Calculated properties

Mg<sub>2</sub>In<sub>5</sub>Bi [Pbam] / DFT-PBEsol / volume per atom 24.9 Å3/atom
Li<sub>2</sub>MnBr<sub>2</sub>Cl<sub>2</sub> [Pmm2] / DFT-PBEsol / volume per atom 21.0 Å3/atom
Cs<sub>2</sub>GaH<sub>4</sub>F [P4/mmm] / PET-MAD-S 1.6+D3(BJ) (machine-learned potential) / volume per atom 20.1 Å3/atom
HfTi<sub>3</sub>Mn<sub>3</sub>Ir [Pmmm] / DFT (r2SCAN) (remark: doubtful) / volume per atom 14.3 Å3/atom
Mn8Co [I4/mmm] / MEAM (force field) (remark: not the ground state) / volume per atom 12.2 Å3/atom
Au<sub>3</sub>SnSb<sub>2</sub> [I4/mmm] / PET-MAD-S 1.6 (machine-learned potential) / volume per atom 23.4 Å3/atom
Al<sub>2</sub>SnTe [I-42d] / DFT (r2SCAN) / volume per atom 30.3 Å3/atom
calcium diselenite (CaSe<sub>2</sub>O<sub>5</sub>) [C2/c] / MACE-MPA-0 (machine-learned potential) / volume per atom 17.4 Å3/atom; vs experiment: CaSe2O5 (Pbca): volume 14.98 Å³/atom (diffraction)
YbIn<sub>2</sub>O<sub>4</sub> [R-3m] / DFT-PBEsol / volume per atom 14.4 Å3/atom
TaTi<sub>3</sub>Si<sub>4</sub> [Cmc2<sub>1</sub>] / DFT (r2SCAN) / volume per atom 14.8 Å3/atom
Co<sub>2</sub>RuNiCu<sub>3</sub> [Amm2] / DFT (r2SCAN) (remark: doubtful) / volume per atom 11.7 Å3/atom
Mn<sub>8</sub>Ge [I4/mmm] / hybrid DFT (HSE06) / volume per atom 10.6 Å3/atom
ScMnCo<sub>2</sub>C [P4/mmm] / DFT (r2SCAN) (remark: doubtful) / volume per atom 11.5 Å3/atom
K<sub>2</sub>TlVSe<sub>4</sub> [I-42m] / PET-MAD-S 1.6 (machine-learned potential) / volume per atom 30.5 Å3/atom
Ba<sub>2</sub>In<sub>2</sub>Bi<sub>2</sub>P [C2/m] / DFT (r2SCAN) / volume per atom 33.4 Å3/atom
PtNi<sub>2</sub> [C2/m] / DFT (r2SCAN) / volume per atom 12.3 Å3/atom
Co2PtNi3Al6 [P2/m] / DFT-PBEsol / volume per atom 12.1 Å3/atom
TaCo<sub>2</sub>In [Fm-3m] / DFT (r2SCAN) / volume per atom 14.4 Å3/atom
MgGa<sub>2</sub>Te<sub>4</sub> [R-3m] / rVV10 / volume per atom 32.1 Å3/atom
In<sub>2</sub>GaAlSe<sub>6</sub> [C2/c] / DFT-PBEsol / volume per atom 25.7 Å3/atom
MnNi4Si6 [I-42m] / DFT (r2SCAN) / volume per atom 13.3 Å3/atom
HfZrSbAs [P-6m2] / DFT (r2SCAN) / volume per atom 22.0 Å3/atom
BiAlTe<sub>3</sub> [P2<sub>1</sub>/m] / DFT-PBEsol / volume per atom 36.2 Å3/atom
Co<sub>11</sub>Si<sub>5</sub> [Pm-3m] / SevenNet-0 (machine-learned potential) / volume per atom 10.6 Å3/atom
MgZr<sub>4</sub>N<sub>5</sub> [I4/m] / DFT (r2SCAN) / volume per atom 11.8 Å3/atom
Ti<sub>2</sub>Ag<sub>3</sub> [I4/mmm] / MACE-MPA-0 (machine-learned potential) / volume per atom 17.6 Å3/atom
Sc2HfZr3Zn6 [I4mm] / DFT-PBEsol / volume per atom 17.7 Å3/atom
CrCoPt<sub>2</sub> [I4/mmm] / DFT (r2SCAN) (remark: not the ground state) / volume per atom 13.8 Å3/atom; vs experiment: CrCoPt2 (P4/mmm): volume 13.66 Å³/atom (diffraction)
LiRh<sub>4</sub>ZnGa<sub>2</sub> [P4/mmm] / PET-OMAD-S (machine-learned potential) / volume per atom 12.9 Å3/atom
Ru<sub>4</sub>NiPt<sub>3</sub>Al<sub>8</sub> [I4/mmm] / DFT-PBEsol / volume per atom 13.3 Å3/atom
Sr<sub>2</sub>MgS<sub>2</sub>I<sub>2</sub> [I4/mmm] / hybrid DFT (HSE06) / volume per atom 29.5 Å3/atom
Zr2Zn3 [Fdd2] / r²SCAN+rVV10 / volume per atom 17.5 Å3/atom